Calculated properties

hexagonal SnGe$_{2}$C in P$\bar{6}$m2
functional: DFT-r2SCAN
lattice constant a: 3.779 Å
lattice constant c: 12.55 Å

rhombohedral BaTa$_{2}$As$_{2}$O$_{11}$ in R$\bar{3}$m
functional: DFT-r2SCAN
lattice constant a: 5.456 Å
lattice constant c: 28.95 Å

tetragonal Cs$_{5}$AuBr$_{4}$ in I4/mmm
functional: DFT-HSE06
lattice constant a: 5.210 Å
lattice constant c: 36.86 Å
density: 3.920 g/cm³
mean distance to the nearest neighbour: 3.673 Å
shortest distance between two atoms: 3.666 Å

Co3Ag3Cu2 in R3m
functional: DFT-r2SCAN
lattice constant a: 2.675 Å
lattice constant c: 52.56 Å

orthorhombic La$_{5}$Ge$_{2}$Te in Fmmm
functional: DFT-PBEsol
lattice constant a: 11.55 Å
lattice constant b: 11.55 Å
lattice constant c: 13.83 Å

CaPtSi in P21/c
functional: DFT-r2SCAN
lattice constant a: 5.941 Å
lattice constant b: 5.883 Å
lattice constant c: 7.707 Å
density: 7.325 g/cm³
mean distance to the nearest neighbour: 2.553 Å
β of the conventional cell: 117.6 °
measured: a = 5.889 Å (polycrystal, Rietveld refinement, on the paper's own axes)

Pt6Cu5Al in C2/m
functional: DFT-r2SCAN
lattice constant a: 3.948 Å
lattice constant b: 11.81 Å
lattice constant c: 6.969 Å

triclinic ZrTi$_{4}$VN$_{6}$ in P1
functional: DFT-r2SCAN
lattice constant a: 3.032 Å
lattice constant b: 6.057 Å
lattice constant c: 6.790 Å

hexagonal ordered Nb$_{2}$In$_{0.5}$Ga$_{0.5}$B in P$\bar{6}$m2, germanium incorporated on the indium sublattice, 1 in 4
functional: DFT-r2SCAN
lattice constant a: 3.217 Å
lattice constant c: 13.95 Å
mean distance from the doped site to its 12 nearest neighbours: 3.087 Å
change in volume per atom: -1.368 %

tetragonal ordered Mg$_{0.5}$Cd$_{0.5}$S$_{0.5}$Se$_{0.5}$ in P4/mmm, gallium incorporated on the magnesium sublattice, 1 in 8
functional: DFT-PBEsol
lattice constant a: 3.862 Å
lattice constant c: 5.427 Å
mean distance from the doped site to its 6 nearest neighbours: 2.686 Å
change in volume per atom: 0.427 %

orthorhombic indium monosulfide, bismuth incorporated on the indium sublattice, 12.5% Bi
functional: DFT-PBEsol
lattice constant a: 3.953 Å
lattice constant b: 11.58 Å
lattice constant c: 3.931 Å
mean distance from the doped site to its 4 nearest neighbours: 2.805 Å
change in volume per atom: -2.444 %

RaIn2P2 in P63/mmc
functional: DFT-r2SCAN
lattice constant a: 4.225 Å
lattice constant c: 18.80 Å